Computed values

Formula	Space group	Case	Theory	Remark	Result	experiment
barium monoferrite (Fe2BaS4)	I4/m, #87	+2.4% (001) biaxial strain	MACE-MPA-0 (machine-learned potential)	-	strain energy 5.245 meV per atom; half-trace of the in-plane stress tensor (compression negative) 1.588 GPa	-
HfO2	P42/nmc	-1.5% uniaxial strain along [001]	DFT-PBEsol	without LO-TO splitting	top zone-centre optical mode 682 cm⁻¹	unstrained HfO2 (P21/c): highest zone-centre phonon = 773 cm⁻¹ (Raman scattering)
TiN	-	[001], [110] shear strain component = +4.5%	LDA (VWN)	-	average DOS within approximately ±0.2 eV of the Fermi level 0.424 states/eV per atom; average electron speed at the Fermi level 6.944 10⁵ m/s	-
Ni2CaO4	I4_1/a, #88	+2.4% (001) biaxial strain	MACE-MPA-0 (machine-learned potential)	-	strain energy 4.525 meV per atom; half-trace of the in-plane stress tensor (compression negative) 2.565 GPa	-
Yb	Fm-3m, #225	-	DFT-PBE	doubtful	average DOS within approximately ±0.2 eV of the Fermi level 2.578 states/eV per atom; average electron speed at the Fermi level 1.178 10⁵ m/s; E − E_bcc 17.40 meV per atom	-
YTlTe2	I4/mcm, #140	-	HSE06@PBE	-	calculated band gap Eg 1.75 eV	-
SnTaHfS6	P3m1, #156	P = 2 GPa	DFT-PBE	-	average DOS within approximately ±0.2 eV of the Fermi level 0.252 states/eV per atom	-
TiO2-II	Pbcn	-	vdW-DF-cx	-	average volume per atom 10.2 Å3/atom	TiO2 (P42/mnm): volume = 10.40 Å³/atom (diffraction)